DFT results

With AM05, we obtain for BiAlPAs (Cm) (remark: doubtful: the gap is so narrow that the bands may be crossed or inverted) a calculated smallest direct gap of 0.669 eV.
Calculations on triuranium silicide (U₃Si) (I4/mmm) with r²SCAN+SOC yield a volume of 19.1 Å³/atom. In experiments on U3Si (Pm-3m), the volume is 20.52 Å³/atom (diffraction).
Calculations on K₂CaPbI₆ (Fm3̄m) with HSE06 hybrid DFT (remark: doubtful) yield a hole mass (harmonic mean over directions) of 1.082 m_e.
With r²SCAN-L, we obtain for CaYPd₅AsP (P4mm) (remark: doubtful: it includes the strain energy of another functional's geometry) an energy of formation of -0.77 eV/atom.
Calculations on Ga₃AlBN₅ (R3m) with PET-OMat-S (machine-learned potential) yield an energy of formation of -0.62 eV/atom.
With r2SCAN meta-GGA, we obtain for Ta₂Al (I4/mmm) a density of 12.44 g/cm³, a mean distance to the nearest neighbour of 2.827 Å, a lattice constant a of 3.421 Å, a lattice constant c of 8.870 Å and a mean distance from the Ta site to its 10 nearest neighbours of 2.858 Å. Experimentally, Ta2Al (P42/mnm) has a density of 12.774 g/cm³ (X-ray).
With HSE06+D3(BJ), we obtain for C₆H₄N₂Se (P2₁/c) a volume of 11.9 Å³/atom. In the lab, C6H4N2Se (P21/c) shows a volume of 12.63 Å³/atom (291 K, diffraction).
Calculations on Mo₃NbC₂N₂ (R3̄m) with PET-MAD-S 1.6 (machine-learned potential) yield an energy of formation of -0.23 eV/atom.
With rMS-RPBEl, we obtain for TaWCo₃Ni₃ (Amm2) a density of states within about 0.2 eV of the Fermi level of 0.532 states/eV per atom.
With PBEsol+SOC, we obtain for TaNi₇ (Fm3̄m) a density of states within about 0.2 eV of the Fermi level of 1.312 states/eV per atom and a largest orbital moment on one atom, in size of 0.030 μB.
Calculations on Ni₃Ag₂In (C2) (P = 5 GPa) with r2SCAN meta-GGA yield a lattice constant a of 8.317 Å, a lattice constant b of 4.510 Å, a lattice constant c of 5.187 Å, a density of 10.16 g/cm³, a mean distance to the nearest neighbour of 2.577 Å and a shortest distance from Ni to its first shell of neighbours of 2.534 Å.
With HSE06 hybrid DFT, we obtain for Rb₂CsNbO₄ (Fmm2) a calculated band gap of 4.99 eV.
With DFT-LDA, we obtain for PbSrSc₄O₈ (P3̄1m) an energy of formation of -3.16 eV/atom.
With r2SCAN meta-GGA, we obtain for Sn3Pb2Si3 (P3m1) (at 4 GPa) a volume of 28.5 Å³/atom.
With r2SCAN meta-GGA, we obtain for Hf3Ta2Se9Te (P3m1) (remark: doubtful: it includes the strain energy of another functional's geometry) an energy of formation of -1.22 eV/atom.
Calculations on Sc2MoS (R-3m) with r2SCAN meta-GGA yield a volume of 18.7 Å³/atom.
Calculations on Ga₂AlAs₃ (I4̄m2) ((001) in-plane biaxial strain of +2.4%) with MS2 yield a calculated smallest direct gap of 1.051 eV.
With v2-sregTM, we obtain for Nb₃CrC₂N₂ (P3m1) (AFM, alternating (101̄0) planes) a net moment of 0.00 μB/atom.
Calculations on C₄H₁₂Br₄CuN₂ (C2/c) (P = 12 GPa) with HSE06+D3 yield a lattice constant a of 9.502 Å, a lattice constant b of 6.207 Å, a lattice constant c of 14.87 Å, a density of 3.851 g/cm³, a mean distance to the nearest neighbour of 1.332 Å and a shortest distance from N to its first shell of neighbours of 1.028 Å.
Calculations on Rb₂LiAgBr₂Cl₂ (Pmm2) with DFT (PBEsol) (remark: without LO-TO splitting) yield a top optical phonon of 306 cm-1.
With r2SCAN meta-GGA, we obtain for Cd₅HgS₅Te (P3m1) (P = 2 GPa) a volume of 26.2 Å³/atom.
With DFT (PBEsol), we obtain for VAg₃ (I4/mmm) (remark: not the ground state) a lattice constant a of 4.027 Å, a lattice constant c of 8.025 Å, a density of 9.557 g/cm³ and a mean distance to the nearest neighbour of 2.842 Å.
Calculations on Ga₄NP₂As (Pmm2) with r2SCAN meta-GGA yield a calculated band gap of 0.00 eV.
With PET-OMAD-S (machine-learned potential), we obtain for potassium bromoplatinate (K₂PtBr₆) (P4/mnc) ((001) in-plane biaxial strain of +2.25%) an energy relative to the unstrained cell of 1.213 meV/atom and a mean in-plane stress, positive in tension of 0.269 GPa.